Computed values

hexagonal diamond (C) / non-SCC DFTB+LJ (tight binding) / calculated smallest direct gap: 7.380 eV [measured: C (diamond, Fd-3m): smallest direct gap 7.3 eV]
(110)-oriented PtMnSb surface (space group F-43m), 4.4 Å slab / CHGNet 0.3.0 (machine-learned potential) / surface energy: 0.5 J/m²
(100)-oriented D023 Al3Ti surface, 3.9 Å slab / DFT-PBE / surface energy: 1.7 J/m²
MgAg2 (space group C2/m), (110) surface, 8.9 Å film / DFT (LDA) (remark: doubtful: it includes the strain energy of another functional's geometry) / surface energy: 1.1 J/m²
(010)-oriented ordered In0.6Al0.4P0.8Sb0.2 surface (space group Cm), 6.2 Å slab / DFT-PBEsol / surface energy: 0.7 J/m²
HfZrTi2O8 (space group I-4m2), (100) surface, 3.4 Å film / DFT-PBE / surface energy: 0.8 J/m²
WMoSe4 (space group Pmma) / r2SCAN+rVV10 (remark: doubtful) / mean electron mass: 0.65 electron masses
(10-10)-oriented ordered ScIn0.5Ga0.5O3 surface (space group P-3m1), 11.7 Å slab / DFT-PBEsol / ionization potential: 5.4 eV
Ca2ZnN2 (space group I4/mmm) / DFT (LDA) (remark: doubtful: it includes the strain energy of another functional's geometry) / energy of formation: -1.0 eV per atom [measured: formation enthalpy -379 kJ/mol (298 K, calorimetry)]
Ni3Pd, (110) slab, roughly 8 Å in thickness, a {111} face of the cubic parent, outermost palladium substituted with indium / DFT-PBEsol / calculated band gap: 0.0 eV
(11-20)-oriented NiCoSi4 surface (space group R-3m), 5.6 Å slab / DFT (LDA) / work function: 5.1 eV
B20 NiSi (space group P213), (001) surface, 8.9 Å film / PET-OMat-S (machine-learned potential) / surface energy: 0.8 J/m²
GaInN2 (space group R-3m) / DFT-PBE / volume: 11 Å³ per atom
PbGe (space group F-43m) / DFT-PBE / lattice constant a: 6.446 Å / density: 6.940 g/cm³ / mean distance to the nearest neighbour: 2.791 Å / shortest distance between two atoms: 2.791 Å
1T-TiSe2, 2D form, 5-layer slab / r2SCAN+D3(BJ) / cleavage energy: 0.4 J/m²
PtSnSSe3 (space group Pm), 2D form, 4-layer slab / DFT-PBEsol (remark: doubtful) / electron affinity: 4.6 eV
(010)-oriented AlGa2P3 surface (space group Imm2), 17.5 Å slab / PBE+D3(BJ) / ionization potential: 5.5 eV
calcite-type InBO3 (space group R-3c), neutral oxygen-site vacancy, 40-atom simulation cell / DFT-PBE / mean outward shift of the defect site's first shell of neighbours: -0.069 Å / largest shift of a host atom: 0.444 Å
(11-20)-oriented NiCsCl3 surface (space group P63/mmc), 14.2 Å slab / DFT-PBEsol / largest spin moment on one atom: 1.439 μB
(010)-oriented ordered In0.6Al0.2Ga0.2P surface (space group Cm), 4.0 Å slab / r2SCAN+rVV10 / ionization potential: 5.8 eV
Co6TiSi6 (space group P6/mmm) / DFT-PBEsol / density: 6.399 g/cm³ / mean distance to the nearest neighbour: 2.338 Å / lattice constant a: 4.805 Å / lattice constant c: 7.398 Å / mean distance from Si to its 6 nearest neighbours: 2.366 Å
(100)-oriented ordered Cd0.4Hg0.6Se0.2Te0.8 surface (space group Imm2), 6.8 Å slab / LAK / ionization potential: 5.2 eV
Li3PS2Se2 (space group Fmm2), neutral antisite sulfur on the selenium sublattice, relative to the pure elements, supercell of 32 atoms / DFT-PBE / defect formation energy: -0.3 eV
Ge5Sn (space group I-4m2), Sb substituting for Sn, 1 in 5 / DFT-PBE / lattice constant a: 4.194 Å / lattice constant c: 17.85 Å / mean distance from the doped site to its 4 nearest neighbours: 2.689 Å / change in volume per atom: 1.018 %